Calculated properties

| Compound | Symmetry | Case | Theory | Remark | Result | observed |
|---|---|---|---|---|---|---|
| GaScCl6 | R3 | - | GW (G0W0 from PBE) | - | computed smallest direct gap 5.850 eV | - |
| NbTa2C2Si | P-3m1 | using the ZrTa2C2Si cell parameters | PBE | - | DOS within ~0.2 eV of EF 0.582 states/eV per atom | - |
| SbNbC2 | - | two-dimensional crystal, uniaxial strain εyy = +1.2%, y in-plane and ⊥ shortest lattice vector | PBE | - | effective mass of electrons 0.27 m_0 | - |
| Cu2InGaTe4 | I-4 | - | PBE+D3(BJ) | - | E_form -0.2 eV atom⁻¹ | - |
| Hf2Au | I4/mmm | +0.75% isotropic strain within the (001) plane | PBEsol | - | wavenumber of the lowest-lying optical phonon at the Brillouin zone centre (negative if imaginary) 81.52 cm^-1 | - |
| GaInAl2N4 | P4/mmm | - | PET-OMat-S+D3(BJ) (machine-learned potential) | - | cell volume per atom 10 Å³/atom | - |
| Mg3ZnO4 | Cmmm | -3% (001) biaxial strain, out-of-plane dimension fixed | rigid-ion Morse (force field) | without LO-TO splitting | highest phonon wavenumber at q = 0 (without LO–TO splitting) 765 cm^-1 | - |
| GeSb2S2Te2 | R3m | - | rev-vdW-DF2 | - | cell volume per atom 26 Å³/atom | - |
| Se | Pbam | - | LDA | doubtful: it includes the strain energy of another functional's geometry | ΔE relative to P3121 79.30 meV per atom | - |
| CoAg2Al3 | P3m1 | in the ferromagnetic phase | PBEsol | - | E_form 0.0 eV atom⁻¹ | - |
| SnSSe | - | two-dimensional crystal | PBEsol | - | mean in-plane stiffness (2D Young's modulus) 64.68 N/m | - |
| rutile (TiO2) | - | at 5 GPa | PBE | - | wavenumber of the lowest-lying optical phonon at the Brillouin zone centre (negative if imaginary) 70.46 cm^-1; direction-averaged optical dielectric constant 7.903; mean long-wavelength refractive index 2.811 | TiO2 (rutile, P42/mnm) at ambient pressure: electronic permittivity = 7.37 (weighted mean over directions), refractive index = 2.903 (at 589 nm, higher of two principal indices) |
| Fe3CoPtNi | P4mm | -0.5% isotropic strain within the (001) plane | PBEsol | - | lattice constant a 2.628 Å; c-axis lattice parameter 10.20 Å; ρ_calc 11.33 g/cm3; mean nearest-neighbour distance 2.472 Å; minimum first-shell distance around Ni 2.469 Å; maximum first-shell bond length around nickel 2.628 Å | - |
| ZrVRe | Imma | - | r2SCAN | - | DOS within ~0.2 eV of EF 0.520 states/eV per atom | - |
| CdO | - | two-dimensional crystal | MACE-MPA-0 (machine-learned potential) | without LO-TO splitting | highest phonon wavenumber at q = 0 (without LO–TO splitting) 343 cm^-1 | - |
| cubic SrTiO3 | Pm-3m | at 3 GPa | MACE-MPA-0 (machine-learned potential) | - | cell volume per atom 12 Å³/atom | SrTiO3 (Pm-3m) at ambient pressure: volume = 11.85 Å³/atom (diffraction) |
| hcp Ni | P6_3/mmc | magnetic moments reversed on every other (0001) plane | PBEsol | - | magnetization M 0.0 μB per atom | Ni (Fm-3m): saturation moment per atom = 0.6 μB (bulk) |
| VNbO4 | Cmmm | -2.4% uniaxial strain along [100] | PBEsol | - | lattice constant a 6.411 Å; b-axis length 6.635 Å; c-axis lattice parameter 3.000 Å; ρ_calc 5.409 g/cm3; mean nearest-neighbour distance 1.961 Å; minimum first-shell distance around V 1.949 Å | - |
| Bi3Se4 | R-3m | uniaxial strain ε = +0.8% along [1-100] | PBE+D3(BJ) | - | DOS within ~0.2 eV of EF 0.394 states/eV per atom; uniaxial normal stress (compression negative) -0.092 GPa | - |
| Ti3W4 | Fmmm | uniaxial strain ε = +0.8% along [001] | EAM (force field) | - | cell volume per atom 17 Å³/atom | - |
| RuAsP | Pmn2_1 | - | PBE | doubtful: it includes the strain energy of another functional's geometry | E_form -0.5 eV atom⁻¹ | - |
| Ta2AlN3 | P-6m2 | at 4 GPa | WC | - | DOS within ~0.2 eV of EF 0.034 states/eV per atom | - |
| smithsonite (ZnCO3) | R-3c | - | r2SCAN+rVV10 | - | computed smallest direct gap 5.072 eV | - |
| CsRbSr2I6 | P4/mmm | - | PBEsol | - | cell volume per atom 51 Å³/atom | - |